First-principles data

formula & symmetry & system & theory & remark & result & measured \\
\hline
GeB4O7 & P-1 & - & r2SCAN & - & mass density 2.37 g/cm3; E_hull (compound itself excluded from the hull) 55 meV atom⁻¹; crystal binding energy relative to isolated atoms 6.34 eV per atom & - \\
Ir2PbSn3Ge2 & P21 & (100) surface & RPBE & - & RPBE adsorption energy of CH3 1.03 eV & - \\
IrTi2GaLi2O8 & P2_12_12_1 & - & r2SCAN+U & - & mass density 5.78 g/cm3; E_hull (compound itself excluded from the hull) 57 meV atom⁻¹ & - \\
3C-SiC & - & - & r2SCAN & - & shear elastic modulus 203 GPa; Young's modulus E 470 GPa & shear modulus = 192 GPa (zinc blende (3C, beta), quoted earlier experiment), Young's modulus = 440 GPa (polycrystal, CVD, over 99.99% dense) \\
lithium strontium silver telluride Li3Sr2AgTe4 & P-3m1 & - & r2SCAN+rVV10 & - & shear elastic modulus 20 GPa; Young's modulus E 50 GPa & - \\
GaIn2CsSb2Te2 & I-4m2 & - & r2SCAN+rVV10 & - & mass density 5.43 g/cm3; E_hull (compound itself excluded from the hull) 30 meV atom⁻¹; crystal binding energy relative to isolated atoms 3.00 eV per atom & - \\
NbSeS & P-3m1 & - & r2SCAN+rVV10 & the magnetic order is undecided & maximum magnetic moment on an individual atom 0.45 μ_B; saturation magnetisation μ_0M_s 0.15 T; absolute spin polarisation at the Fermi level 65 %; energy change from FM to the most stable non-FM ordering 1 meV per magnetic atom & - \\
lithium copper oxide LiCuO2 & Cmcm & - & r2SCAN & - & magnetization M 0.00 μB per atom & - \\